Formula & Space group & Case & Functional & Remark & Result & experiment \\
\hline
rhombohedral Au1 Ca2 I1 O2 & R$\bar{3}$m & (10$\bar{1}$0) biaxial strain, ε = +0.75% & LDA & - & calculated minimum direct energy gap 2.610 eV & - \\
monoclinic Ge1 Hf1 Mg4 O8 & C2/m & - & SevenNet-l3i5 (machine-learned potential) & - & Voigt–Reuss–Hill shear modulus 66.33 GPa; VRH Young's modulus 171.1 GPa; ν$_{VRH}$ 0.290; speed of sound (longitudinal, polycrystalline) 6.723 km/s; aggregate shear-wave velocity V$_{S}$ 3.657 km/s; Debye temperature from elastic wave velocities 539.8 K & - \\
layered LiTiS$_{2}$ & P$\bar{3}$m1 & - & PBEsol & - & V/N 15.2 Å^3/atom & volume 16.03 Å³/atom (diffraction) \\
trigonal ordered ZnS$_{0.625}$Se$_{0.25}$Te$_{0.125}$ & P3m1 & +1.5% (0001) biaxial strain, out-of-plane dimension fixed & PBEsol & - & calculated VBM–CBM gap 0.17 eV & - \\
tetragonal Ba1 Cu1 F1 S1 & P4/nmm & - & LDA & - & calculated VBM–CBM gap 1.41 eV & optical gap 3.2 eV (at about 300 K) \\
monoclinic Al6 As1 Ga2 N6 P1 & Cm & uniaxial strain ∥ [100]: +1% & SOGGA & - & V/N 12.9 Å^3/atom & - \\
PbCd3SeTe3 & Pmm2 & +1% biaxial strain in the (001) plane & HSE06 & - & calculated minimum direct energy gap 2.189 eV; energy relative to the unstrained structure 0.581 meV atom⁻¹; average of the two in-plane principal stresses (tension taken as positive) 0.303 GPa & - \\
rhombohedral Bi2 S2 Te1 & R3m & - & rev-vdW-DF2 & - & lowest q = 0 optical phonon frequency ν$_{opt}$ (minus sign if imaginary) 38.81 cm⁻¹ & - \\
Mg6SnSiNF & F-43m & - & PBEsol & - & lowest q = 0 optical phonon frequency ν$_{opt}$ (minus sign if imaginary) -54.92 cm⁻¹ & - \\
tetragonal Mg1 Pt6 Ta1 & P4/mmm & - & PBEsol & - & V/N 15.2 Å^3/atom & - \\
orthorhombic Co1 Ga2 Gd1 & Cmmm & - & optPBE-vdW & - & electronic density of states near the Fermi level (within about 0.2 eV) 0.770 states/eV per atom; spin polarization ratio near the Fermi energy 0.54 %; max. atomic spin moment m$_{s}$ 6.780 μB & - \\
trigonal Al2 In1 N4 Y1 & P3m1 & (0001) biaxial strain, ε = -1.5% & PBEsol & - & lowest q = 0 optical phonon frequency ν$_{opt}$ (minus sign if imaginary) 43.00 cm⁻¹ & - \\
rhombohedral Mo15 Se19 Sn2 & R$\bar{3}$c & - & PBEsol & - & lowest q = 0 optical phonon frequency ν$_{opt}$ (minus sign if imaginary) 22.56 cm⁻¹ & - \\
rhombohedral Ba1 Bi1 S1 Se1 & R3m & - & PBEsol & - & E$_{form}$ -1.05 eV per atom & - \\
tetragonal Ba2 Pb1 Ru1 S6 & P4/mmm & P = 2 GPa & PBEsol & doubtful & spin polarization ratio near the Fermi energy -41.67 % & - \\
tetragonal Fe1 Ga1 Mn2 N1 & P4/mmm & - & PET-OMat-S (machine-learned potential) & doubtful: it relaxed to a cell whose proportions differ from the given one's by over 8% & lowest q = 0 optical phonon frequency ν$_{opt}$ (minus sign if imaginary) 117.9 cm⁻¹ & - \\